Compound & Space group & Case & Method & Remark & Calculated VBM–CBM gap [eV] & lab value \\
\hline
monoclinic Rb$_{4}$Se$_{14}$Zr$_{3}$ & C2/c, no. 15 & - & HSE06 & - & 2.1 & - \\
RbInSiO4 & Pna21 & - & HSE06 & - & 4.7 & - \\
triclinic Br$_{5}$Li$_{3}$Mn & P1, no. 1 & - & r²SCAN+U & - & 4.5 & - \\
AuI & P42/ncm & - & HSE06 & - & 2.4 & - \\
trigonal ISn$_{2}$ & P$\bar{3}$m1, no. 164 & - & r²SCAN+rVV10 & - & 0.0 & - \\
chalcopyrite MgSiP2 & I-42d & - & GW (G₀W₀@r²SCAN) & - & 2.3 & band gap 2.03 eV (chalcopyrite, 298 K, pseudodirect, E perpendicular to c, photoconductivity) \\
rhombohedral BaRa & R$\bar{3}$m, no. 166 & - & r2SCAN & - & 0.0 & - \\
CuGaTe2 & C222 & - & HSE06 & - & 1.1 & CuGaTe2 (I-42d): band gap 1.2 eV \\
monoclinic Cs$_{2}$O$_{13}$Se$_{3}$Y$_{2}$ & C2/c, no. 15 & - & r2SCAN & - & 3.1 & - \\
rhombohedral Cl$_{6}$RbV & R$\bar{3}$, no. 148 & start: r²SCAN & GW (G₀W₀@r²SCAN) & - & 2.1 & - \\
monoclinic HK$_{2}$O$_{4}$Ta & Cm, no. 8 & - & r2SCAN & - & 2.8 & - \\
calcite-type AlBO$_{3}$ & - & - & r2SCAN & - & 6.9 & - \\
cubic CoSSb & P2$_{1}$3, no. 198 & - & HSE06 & - & 1.4 & CoSSb (Pbca): optical gap 0.62 eV (roughly, below 200 K, by extrapolating the optical absorption edge, on a single crystal) \\
weberite-type Ho$_{3}$O$_{7}$Ta & - & - & GW (G₀W₀@r²SCAN) & 4f levels left out & 5.8 & - \\
rhombohedral Be$_{2}$GeO$_{4}$ & R$\bar{3}$, no. 148 & - & HSE06 & - & 6.2 & - \\
tetragonal Eu$_{2}$MgO$_{7}$Si$_{2}$ & P$\bar{4}$2$_{1}$m, no. 113 & - & r2SCAN & - & 0.2 & - \\